{"formula": "ZrNi₃Ge₄", "sg": "No. 6", "xc": "GGA-PBEsol", "formation energy [eV/atom]": -0.3}
{"formula": "HfTi₄S₁₀", "sg": "No. 164", "xc": "r²SCAN+D3(BJ)", "formation energy [eV/atom]": -1.6}
{"formula": "ZnPd₂In", "sg": "No. 123", "xc": "GAM", "formation energy [eV/atom]": -0.6}
{"formula": "Hf₃ZrS₄Se₄", "sg": "No. 164", "xc": "r²SCAN+D3(BJ)", "formation energy [eV/atom]": -1.7}
{"formula": "Ta₂GaGe", "sg": "No. 194", "xc": "rSCAN", "remark": "doubtful: it includes the strain energy of another functional's geometry", "formation energy [eV/atom]": 0.0}
{"formula": "In₂GeTe₄", "sg": "No. 119", "xc": "r²SCAN+rVV10", "remark": "doubtful: it includes the strain energy of another functional's geometry", "formation energy [eV/atom]": -0.2}
{"formula": "Mg₆MnO₈", "sg": "No. 225", "xc": "vdW-DF2", "remark": "doubtful: it includes the strain energy of another functional's geometry", "formation energy [eV/atom]": -3.0}
{"formula": "Ta3NbAl12", "sg": "Im-3m", "xc": "SevenNet-0 (machine-learned potential)", "formation energy [eV/atom]": -0.4}
{"formula": "SrAu₃Ga", "sg": "No. 129", "xc": "GGA-PBEsol", "formation energy [eV/atom]": -0.5}
{"formula": "RuRhPtAl", "sg": "F-43m", "xc": "PET-OMat-S (machine-learned potential)", "formation energy [eV/atom]": -0.3}
{"formula": "Pd₂CuSn", "sg": "No. 51", "xc": "DFT-LDA", "remark": "doubtful: it includes the strain energy of another functional's geometry", "formation energy [eV/atom]": -0.3}
{"formula": "KBa₂O₆Cl", "sg": "No. 166", "xc": "GGA-PBEsol", "formation energy [eV/atom]": -1.4}
{"formula": "LiLuTe₂", "sg": "No. 166", "xc": "vdW-DF-cx", "remark": "doubtful: it includes the strain energy of another functional's geometry", "formation energy [eV/atom]": -1.3}
{"formula": "BeCd₆Te₇", "sg": "No. 146", "xc": "HSE", "formation energy [eV/atom]": -0.6}
{"formula": "Cd3HgS3Se", "sg": "P4/mmm", "xc": "PET-OMat-S (machine-learned potential)", "formation energy [eV/atom]": -0.4}
{"formula": "Al₅Ga₂P₆As", "sg": "No. 160", "xc": "GGA-PBEsol", "formation energy [eV/atom]": -0.5}
{"formula": "NbRh", "sg": "No. 123", "xc": "r²SCAN", "formation energy [eV/atom]": -0.5}
{"formula": "Sn₂SeS₃", "sg": "No. 26", "xc": "DFT-LDA", "formation energy [eV/atom]": -0.3}
{"formula": "PbSi₅CGe₅", "sg": "No. 156", "xc": "PET-OMAD-S (machine-learned potential)", "remark": "doubtful: it relaxed to a cell whose proportions differ from the given one's by over 8%", "formation energy [eV/atom]": 0.3}
{"formula": "Ni₂CuAl", "sg": "No. 123", "measured": "Ni2CuAl (alloy, Pm-3m): formation enthalpy -155.6 kJ/mol (high-temperature direct reaction calorimetry)", "xc": "GGA-PBEsol", "formation energy [eV/atom]": -0.4}
{"formula": "ScInPbCl₆", "sg": "No. 149", "xc": "r²SCAN", "formation energy [eV/atom]": -1.7}
{"formula": "HfSn₂PtS₈", "sg": "No. 156", "xc": "TM", "remark": "doubtful: it includes the strain energy of another functional's geometry", "formation energy [eV/atom]": -0.8}
{"formula": "PdAgSn", "sg": "P4/nmm", "xc": "HSE", "remark": "doubtful: it includes the strain energy of another functional's geometry", "formation energy [eV/atom]": -0.3}
{"formula": "CoCu₆", "sg": "No. 12", "xc": "HSE", "remark": "doubtful: it includes the strain energy of another functional's geometry", "formation energy [eV/atom]": 0.1}